| Crystal | Space group | System | Functional | Result | observed |
|---|---|---|---|---|---|
| RuO2 | P42/mnm | - | AM05 | density of states N(E) averaged over approximately E_F ± 0.2 eV 0.565 states/eV per atom | - |
| cubic RbPbCl3 | - | pressure: 0.5 GPa | GLLB-SC | m_e* 0.30 m_e | - |
| alpha-quartz SiO2 | - | - | Tersoff (force field) | volume 14 Å^3/atom | volume = 13.03 Å³/atom (diffraction) |
| NbSi2CGe2 | P3m1 | - | DFT-PBEsol | density of states N(E) averaged over approximately E_F ± 0.2 eV 0.395 states/eV per atom | - |
| MgZn2O3 | C2/m | C2/m order with 44% unlike pairs | MACE-MPA-0 (machine-learned potential) | E − E(C2/m order, 50% unlike pairs) 3.229 meV/atom | - |
| SnSi4 | Cm | -1.2% (001) biaxial strain | MACE-MPA-0 (machine-learned potential) | volume 23 Å^3/atom | - |
| L12 AuAg3 | Pm-3m | lattice fixed to that of MgAg3 | PBE+SOC | density of states N(E) averaged over approximately E_F ± 0.2 eV 0.278 states/eV per atom | - |
| TaVS5 | Amm2 | - | SevenNet-0 (machine-learned potential) | min. optical phonon freq. at Γ (imag. as negative) -324.3 cm-1 | - |
| K2CoO2 | P21/c | - | PBE+U | lattice parameter along the a axis 6.668 angstrom; lattice parameter b 9.577 angstrom; cell parameter along the c axis 7.055 angstrom; β angle of the conventional unit cell 118.0 deg | - |
| Mo2Se3Te | P3m1 | - | PBE0@PBE | calculated band-gap energy 1.6 eV | Mo2Se3Te (alloy, P63/mmc): optical gap = 1.42 eV (1 layer, photoluminescence peak) |
| SnO | - | 2D form | DFT-PBEsol | CBM depth below vacuum 2.6 eV | - |
| Nb2SiC | P4/mmm | +2% (001) biaxial strain | DFT-r2SCAN | density of states N(E) averaged over approximately E_F ± 0.2 eV 0.521 states/eV per atom; mean magnitude of the group velocity on the Fermi surface 5.859 10⁵ m/s | - |